Simulation summary

1. Co2PtNiN in P4/mmm, at 10 GPa: DFT-LDA DOS within ~0.2 eV of E$_F$ 1.297 states/eV per atom, spin polarization near E$_F$ -40.89 %, largest on-site spin moment 1.308 μ_B
2. ZnSnN$_2$ in P2$_1$/c, no. 14: rVV10 (remark: doubtful: it includes the strain energy of another functional's geometry) formation energy per atom 0.07 eV atom⁻¹
3. C20H16Br2 in P-1, -1.6% biaxial strain in the (001) plane: HSE06+D3 atomic volume 10.4 Å³ per atom [measured: unstrained C20H16Br2 (P-1): volume = 10.60 Å³/atom (133 K, diffraction)]
4. Zr2AuGa3 in R-3m: HSE06 hybrid DFT calculated VBM–CBM gap 0.00 eV
5. C$_{18}$H$_{14}$O$_2$Se$_2$ in P-1, no. 2: mBEEF (remark: doubtful) electron effective mass m* 1.35 mₑ
6. SnC in P63/mmc: r2SCAN+rVV10 volumetric mass density 5.260 g/cm^3, mean nearest-neighbour distance 2.063 Å, a-axis lattice constant 3.573 Å, unit-cell parameter c 7.465 Å, mean distance d$_{avg}$ of the 3 nearest atoms from the Sn site 2.063 Å
7. Hf$_4$GaGeSi$_2$ in P-6m2, no. 187: HSE06 hybrid DFT calculated VBM–CBM gap 0.00 eV
8. TaFe$_2$Al in P4/mmm, no. 123: HSE06 hybrid DFT atomic volume 12.7 Å³ per atom